First-principles data

paraelectric SbSI, +2.4% [010] uniaxial strain by r²SCAN+rVV10 -> hole effective mass (harmonic mean over directions) 0.535 mₑ, strain energy 2.809 meV/atom, longitudinal stress in uniaxial tension (+) or compression (−) 1.249 GPa
Sc11IrCo3 [Fm-3m] by DFT-PBE -> maximum spin magnetic moment on a single atom 0.000 Bohr magnetons
mitrofanovite Pt3Te4 [R-3m] by PBE+D3(BJ) -> length of lattice vector a 4.002 Å, cell length c 34.82 Å, ρ_calc 11.30 g cm⁻³, mean NN distance 2.647 Å, d_min(Pt–first shell) 2.614 Å, maximum distance from Pt to its first-shell neighbors 2.726 Å; vs lab value: a = 3.987, c = 35.361 Å (powder X-ray diffraction)
MgRuSn4 [I4/mcm] by SevenNet-l3i5 (machine-learned potential) -> volume per atom 22.2 Å³/atom; vs lab value: volume = 21.21 Å³/atom (diffraction)
CsPbBrCl2 [P4/mmm], -1% biaxial strain in the (100) plane by DFT-PBEsol -> electron effective mass 0.18 mₑ
Fe3GaC [Pm-3m] by PET-OMat-S (machine-learned potential) -> formation energy from the elements -0.09 eV atom⁻¹
CdZnO2 [P3m1] by BLYP -> VRH shear modulus G 29.25 GPa, VRH-averaged elastic modulus E 79.63 GPa, C11 129.5 GPa, C12 72.06 GPa, C13 72.88 GPa, C33 173.3 GPa
Na2Mg2CSe [Pmm2] by DFT-PBEsol -> length of lattice vector a 4.052 Å, cell parameter along the b axis 4.606 Å, cell length c 6.983 Å, ρ_calc 2.364 g cm⁻³, mean NN distance 2.455 Å
V6Co6C [Fd-3m] by DFT-PBE -> maximum spin magnetic moment on a single atom 0.000 Bohr magnetons
KLiCu2Br6 [I-4m2], at p = 1.5 GPa by PET-OMat-S (machine-learned potential) -> volume per atom 26.2 Å³/atom
W3MoO12 [Cmmm] by DFT (LDA) -> formation energy from the elements -2.41 eV atom⁻¹
Zr3N4 [I-43d] by SevenNet-l3i5 (machine-learned potential) -> bulk modulus B0 136 GPa; vs lab value: Zr3N4 (cubic (c-Zr3N4), I-43d): bulk modulus = 219 GPa